Simulation summary

We ran BLYP on tetragonal Pb2MnO4 (P-42_1c) and found that its spin moment of Mn is 2.38 μB. We ran revPBE+D3 on Mg48Si34O85(OH)62 (Pm) and found that its elastic constant C33 is 172 GPa, its elastic constant C44 is 65.9 GPa and its elastic constant C66 is 16.8 GPa. When calcite-type vanadium borate is calculated with r2SCAN+D3, the energy of formation is -2.65 eV per atom. When trigonal cesium hexafluorohafnate (P-3m1) is calculated with r2SCAN (remark: the highest of several in any direction), the LO phonon at Γ is 540 cm⁻¹. We ran vdW-DF-cx on orthorhombic nickel monosilicide (Pnma) and found that its volume is 11.9 Å³ per atom. In experiments on it, the volume is 12.15 Å³/atom (diffraction). We ran LDA on Heusler Ru2MnSi (Fm-3m) and found that its lattice constant a is 5.802 Å. Experiment gives Ru2MnSi (Fm-3m) a = 5.887 Å (powder). We ran MS2 on H-phase Ti2AlC and found that its longitudinal speed of sound is 8.81 km/s, its transverse speed of sound is 5.56 km/s and its Debye temperature is 760 K. In the lab, it shows a longitudinal speed of sound of 8500 m/s, or 8.5 km/s (211 MAX phase), a transverse speed of sound of 5.298 km/s (polycrystal, ultrasonic speeds of sound) and a Debye temperature of 732 K (polycrystal, from elastic constants, ultrasonic speeds of sound). When orthorhombic rhodium(III) sulfide (Pbcn) (with r2SCAN cell and atomic positions) is calculated with r2SCAN with independent particles and HSE06's gap, where absorption reaches 1 per μm, the calculated optical gap is 1.58 eV. Experimentally, it has a band gap of 0.8 eV (orthorhombic, thermal gap).